Computed values

La1 Mg2 Ni9 (R$\bar{3}$m), (0001) biaxial strain, ε = -1% / PBEsol / average volume per atom: 13.0 Å^3/atom
C1 In1 Mn3 (Pm$\bar{3}$m), alternating spin-up and spin-down (111) planes / r²SCAN / total magnetic moment per atom: 0.00 μ_B/atom
Sc2PbSi (Pmn21) / PBE / density of electronic states g(E) within roughly 0.2 eV on either side of the Fermi level: 0.586 states/eV per atom
trigonal tellurium (P3$_{2}$21), uniaxially strained by +1% along [1$\bar{1}$00], zero transverse strain / PBE+D3(BJ) (remark: doubtful) / average nearest-neighbor distance: 2.911 Å / minimum first-shell coordination distance d$_{min}$ of Te: 2.910 Å / first-shell Te bond distance (max.): 2.913 Å
Al1 C1 In1 (F$\bar{4}$3m) / PBE (remark: doubtful) / ⟨v$_{F}$⟩: 10.83 10⁵ m/s
zirconium nitride (P6$_{3}$/mmc), (11$\bar{2}$0) biaxial strain, ε = -1.5% / PBEsol / lowest Γ-point phonon frequency excluding acoustic modes (imaginary reported as negative): 187.7 1/cm
bcc lithium / LDA / bulk modulus K: 16 GPa [measured: bulk modulus = 11.6 GPa (bcc, 298 K)]
Cr1 N2 Ta1 (P4/mmm) / PBEsol / total magnetic moment per atom: 0.57 μ_B/atom
C6 Ta5 Zr1 (P$\bar{3}$m1), ε_[11$\bar{2}$0] = -1%, uniaxial / r²SCAN / ⟨ε$_{⊥}$⟩: 0.233 %
lithium metaarsenite (R$\bar{3}$m) / SevenNet-l3i5+D3(BJ) (machine-learned potential) / lowest Γ-point phonon frequency excluding acoustic modes (imaginary reported as negative): -266.9 1/cm
Al2 Cr1 Mn1 (Fm$\bar{3}$m) / LDA / average volume per atom: 12.5 Å^3/atom
Co6TiSiGe5 (P6mm), -1.5% uniaxial strain along [0001] / PBEsol / density of electronic states g(E) within roughly 0.4 eV on either side of the Fermi level: 0.746 states/eV per atom / largest atomic spin magnetic moment: 0.000 μB / elastic strain energy: 3.103 meV per atom / σ (uniaxial, tension positive): -5.514 GPa
HfZr2GeO8 (P-4m2) / PET-OMAD-S+D3(BJ) (machine-learned potential) / average volume per atom: 10.6 Å^3/atom
MoTe2, sheet / PBEsol / E$_{vac}$ − E$_{VBM}$: 4.97 eV
Cr2 N2 V1 W1 (P4mm) / PBE (remark: doubtful) / formation energy per atom: -0.46 eV per atom
ordered Ga$_{0.5}$Al$_{0.5}$P (R3m) / PBEsol / lowest Γ-point phonon frequency excluding acoustic modes (imaginary reported as negative): 89.30 1/cm / mean electronic dielectric constant ε$_{∞}$: 9.456 / long-wavelength refractive index n$_{∞}$ averaged over polarisation directions: 3.075
beta-AgLi (Pm$\bar{3}$m) / PBE+D3(BJ) / bulk modulus K: 54 GPa
Al1 Ni6 Sn2 (P$\bar{6}$2m) / r²SCAN / electronic DOS g(E$_{F}$): 0.581 states/eV per atom
ordered Ge$_{0.3}$Si$_{0.7}$ (Imm2) / r²SCAN / first-shell Ge bond distance (max.): 2.406 Å
ordered Si$_{0.5}$Ge$_{0.5}$ (P3m1) / PBEsol / lattice constant a: 3.908 Å / c-axis length: 12.84 Å / ρ$_{calc}$: 3.941 g cm⁻³ / average nearest-neighbor distance: 2.386 Å / closest interatomic contact involving silicon: 2.365 Å
SiO2 (Ima2) / PBEsol / computed bandgap energy: 5.67 eV [measured: SiO2 (quartz, P3121): band gap = 9.0 eV (approximate)]
B2 lithium auride / LAK / density of electronic states g(E) within roughly 0.2 eV on either side of the Fermi level: 0.205 states/eV per atom
N1 Ta1 Ti1 (P4/nmm) / r²SCAN / density of electronic states g(E) within roughly 0.2 eV on either side of the Fermi level: 0.829 states/eV per atom
indium arsenide, ε_[111] = +0.75%, uniaxial / LDA / elastic strain energy: 0.330 meV per atom / σ (uniaxial, tension positive): 0.669 GPa
w-boron nitride, ε_[0001] = -1%, uniaxial / PBEsol (remark: without LO-TO splitting) / highest Γ-point phonon frequency: 1124 1/cm [measured: unstrained BN (hexagonal, AA' stacking, P63/mmc): highest zone-centre phonon = 1366 cm⁻¹ (Raman spectroscopy)]
ordered Si$_{0.5}$Sn$_{0.5}$ (P6$_{3}$mc) / HSEsol / computed E$_{g}$^dir: 0.703 eV
nickel / r²SCAN / total magnetic moment per atom: 0.72 μ_B/atom [measured: saturation moment per atom = 0.62 μB (fcc)]
Hf2 N3 V1 (I4/mmm) / r²SCAN (remark: doubtful: it includes the strain energy of another functional's geometry) / formation energy per atom: -1.79 eV per atom
orthorhombic silicon disulfide, at 2 GPa / PBE+D3(BJ) / hole effective mass m$_{h}$* harmonically averaged over directions: 1.181 m_0
AuCuSn2 (P3m1), -3.6% biaxial strain in the (0001) plane / r²SCAN / lattice strain Δd/d$_{0}$ of the (0001) planes: 3.050 %
I2 K1 Tl1 (P$\bar{3}$m1) / PBEsol / average volume per atom: 41.9 Å^3/atom
1T-tin diselenide, ε_[1$\bar{1}$00] = +1%, uniaxial / LDA / lowest Γ-point phonon frequency excluding acoustic modes (imaginary reported as negative): 129.8 1/cm